Calculated properties

| Formula | Symmetry | Case | Functional | Remark | Result | experiment |
|---|---|---|---|---|---|---|
| orthorhombic Zn2HfO4 | Pbam, orthorhombic | (0 1 0) surface, 14.4 Å film | HSE06 | - | theoretical minimum vertical band gap 4.517 eV | - |
| Ni2CuSb | Fm-3m | (110) surface, 10.4 Å film | BLYP | - | E_surf 0.65 J m-2 | - |
| hexagonal Mg2Ga | P63/mmc, hexagonal | (0001) surface, 21.6 Å film | MS2 | - | E_surf 0.63 J m-2 | - |
| ST12 germanium | - | substitutional selenium dopant (site 1 of 2), 1 in 48 | r2SCAN | - | substitution energy E_sub 1.02 eV | - |
| tetragonal HfPd5Cu2 | I4/mmm, tetragonal | (1 0 0) surface, 10.0 Å film | PBEsol | - | E_surf 2.00 J m-2 | - |
| SnGeSi2O8 | P2 | neutral Si vacancy (site 2 of 2), 24-atom cell, from the pure elements | PBEsol | - | formation energy 13.80 eV | - |
| monoclinic Hf2NiGeSi | C2/m, monoclinic | (0 1 0) surface, 3.9 Å film | PBEsol | - | theoretical band-gap energy 0.00 eV | - |
| Ti6PtAu | Pm-3 | neutral Au vacancy, 32-atom cell | PBEsol | - | density of states within about 0.4 eV of the Fermi energy 1.229 states/eV per atom | - |
| tetragonal SrMg2PtGe | I4mm, tetragonal | neutral platinum self-interstitial, 25-atom cell, from the pure elements | r2SCAN | - | formation energy 0.07 eV | - |
| Li3As | P63/mmc | neutral As vacancy, 24-atom cell | LC-ωPBE | doubtful | total magnetic moment per cell 0.500 Bohr magnetons; max. atomic spin moment m_s 0.007 Bohr magnetons | - |
| hexagonal TaVSi | P-62m, hexagonal | - | mBEEF | - | density of states within about 0.4 eV of the Fermi energy 0.381 states/eV per atom; electron spin polarization in an energy window around E_F -21.87 %; max. atomic spin moment m_s 1.399 Bohr magnetons | - |
| In3Ga3AlAs7 | P1 | neutral As-on-Ga antisite (site 2 of 3), 28-atom cell, from the pure elements | r2SCAN | - | formation energy 2.27 eV | - |
| monoclinic Y3Ir7B2 | C2/m, monoclinic | - | r2SCAN | - | unit cell dimension a 9.329 Å; lattice constant b 5.386 Å; lattice constant c 8.114 Å | - |
| TiNbW2N4 | Pmm2 | neutral W vacancy (site 1 of 2), 32-atom cell, from the pure elements | r2SCAN | - | formation energy -0.28 eV | - |
| tetragonal ordered Mg0.5Zn0.5S | P-4m2, tetragonal | neutral sulfur vacancy, under +1.5% of biaxial strain in the (001) plane, 32-atom cell, from the pure elements | PBEsol | - | formation energy 3.92 eV | - |
| triclinic Sr3OsO6 | P-1, triclinic | neutral strontium vacancy (5-fold site), 30-atom cell | OFR2 | doubtful: the cell, or its vacuum, may be too small for this result | density of states within about 0.4 eV of the Fermi energy 0.427 states/eV per atom | - |
| monoclinic Li2CaI4 | C2/m, monoclinic | - | r2SCAN | - | V/N 36.9 Å³/atom | - |
| InBSb2 | P3m1 | (11-20) surface, 6.1 Å film | HSE06 | doubtful: this k-mesh is coarse for a metal | E_vac − E_VBM 4.12 eV | - |
| monoclinic TiSn2S2Se4 | C2/m, monoclinic | - | HISS | - | theoretical band-gap energy 0.90 eV | - |
| TiNi2Al | P63/mmc | neutral Ni-on-Ti antisite, 32-atom cell | AM05 | - | density of states within about 0.4 eV of the Fermi energy 0.711 states/eV per atom | - |
| monoclinic VMo2 | P21/m, monoclinic | (0 1 0) surface, 10.9 Å film | r2SCAN | - | mean nearest-neighbour (NN) spacing 2.595 Å; separation of the film's two opposite outermost atomic planes 8.675 Å; shortest interatomic distance 2.547 Å | - |
| monoclinic V10Co | C2/m, monoclinic | (1 1 0) surface, 7.7 Å film | MEAM (force field) | - | E_surf 2.64 J m-2 | - |
| triclinic bismuth dioxide (BiO2) | P-1, triclinic | ruthenium on the bismuth site (6-fold site), 1 in 12 | rMS-RPBEl | - | theoretical largest eigenvalue gap in the neighborhood of the Fermi level 0.585 eV; theoretical energy separation between the highest filled and lowest empty states 0.585 eV | undoped BiO2 (C2/c): optical gap = 2.0 eV (at an unstated temperature) |
| trigonal PdSnF6 | P-31c, trigonal | chromium on the palladium site, 1 in 6 | r²SCAN+rVV10 | doubtful: the cells may be in different spin or electronic states, so their differences needn't come from the stated change | total magnetic moment per cell 6 Bohr magnetons | - |